## Sc2ZrMoN4(1 1 1) surface in Pmmn
r2SCAN results
surface energy: 2.43 J/m²

## Na7AgSi8O8N8 in P1
HSE06 results
calculated band gap with spin-orbit coupling: 4.54 eV

## CuScS2 in P3m1
r²SCANh results
volume: 18.2 Å³ per atom
experiment: volume 18.40 Å³/atom (diffraction)

## Ti5B2C3 in Cmmm
r2SCAN results
net moment: 0.00 μB per atom